When Cd3Ga8 [Immm, No. 71] is calculated with PET-OMat-S (machine-learned potential), the min. optical phonon freq. at Γ (imag. as negative) is -51.76 cm^-1. When unstrained TaAl3 (I4/mmm) is measured, the band gap is 0 eV (metallic, no gap). We ran PBE on TaAl3 [Cmmm, No. 65] (on the lattice of TaW3) and found that its computed bandgap energy is 0.0 eV. When MnNiAsBr [P3m1, No. 156] (at 12 GPa) is calculated with PBEsol, the volumetric change is -13.27 %. We ran r²SCAN on ordered Cs0.5K0.5GeBr3 [Pm, No. 6] and found that its average nearest-neighbor distance at the 10-coordinate K site is 3.676 Å. When a sheet of WSTe (-0.5% biaxial strain in its plane) is calculated with PBEsol, the computed bandgap energy is 1.3 eV. Experiment gives BaTiO3 (Pm-3m) a Young's modulus of 120 GPa (cubic, ceramic, above Tc), a C11 of 214 GPa (cubic), a C12 of 140 GPa (cubic) and a C44 of 119 GPa (cubic). Experiment gives BaTiO3 (P4mm) a shear modulus of 37 GPa (298 K). When cubic BaTiO3 [Pm-3m, No. 221] is calculated with PBE, the shear modulus (VRH average) is 106.2 GPa, the polycrystalline Young's modulus (Hill) is 261.9 GPa, the C11 is 281.8 GPa, the C12 is 104.9 GPa and the C44 is 119.9 GPa. We ran r²SCAN on Co4NiSi10 [Immm, No. 71] and found that its lattice parameter a is 3.761 Å, its cell length b is 5.316 Å, its cell length c is 18.83 Å, its mass density is 5.075 g/cc, its avg. NN distance rNN is 2.290 Å and its d_min(Co–first shell) is 2.281 Å. In experiments on CdSO4 (Pmn21), the volume is 12.12 Å³/atom (diffraction). When alpha-CdSO4 is calculated with PBEsol, the volume is 12 Å³ per atom. We ran PBEsol on ordered GaP0.75As0.25 [Amm2, No. 38] and found that its min. optical phonon freq. at Γ (imag. as negative) is 65.69 cm^-1. In the lab, Mg2GeO4 (spinel, Fd-3m) shows an optical gap of 5.1 eV (film, spectroscopic ellipsometry). We ran r²SCAN on Mg2GeO4 [P-3m1, No. 164] (+0.5% biaxial strain in the (0001) plane) and found that its computed bandgap energy is 4.0 eV. In experiments on unstrained TiCo2Sn (Fm-3m), the volume is 14.02 Å³/atom (diffraction). We ran PBEsol on Heusler TiCo2Sn [Fm-3m, No. 225] (+2% uniaxial strain along [110]) and found that its volume is 14 Å³ per atom. When Fe2CoPt3Ni2 [Pmm2, No. 25] is calculated with PBE, the mean density of states in a window of roughly ±0.2 eV centred on EF is 0.661 states/eV per atom, the degree of spin polarisation around EF is -49.54 % and the largest local magnetic moment (spin contribution) is 3.057 μB. We ran PBEsol on In3GaP4 [I-42m] and found that its mean density of states in a window of roughly ±0.2 eV centred on EF is 0.363 states/eV per atom. When Fe6GaSn [P-6m2] (spins ferromagnetic) is calculated with SCAN, the net spin moment is 1.8 Bohr magnetons per atom. We ran PBEsol on SrFe2HfO6 [R32] (remark: doubtful) and found that its formation energy from the elements is -2.2 eV per atom. We ran PBEsol on ordered Sc0.5In0.25Al0.25N [Pmmm, No. 47] (at 15 GPa) and found that its directionally averaged hole effective mass (harmonic mean) is 0.438 m_0.